Simulation summary

Hg2CdBeTe4 (No. 82); hybrid DFT (HSE06); volume 31.5 Å³ per atom
zinc-blende BP (No. 216), (110) in-plane biaxial strain of -1%; TM; volume 11.3 Å³ per atom; vs experiment: unstrained BP (F-43m): volume = 11.68 Å³/atom (diffraction)
Zn3Ca2 (No. 164); vdW-DF-cx; volume 23.7 Å³ per atom
SnHgMg2 (No. 225); DFT (LDA); volume 21.2 Å³ per atom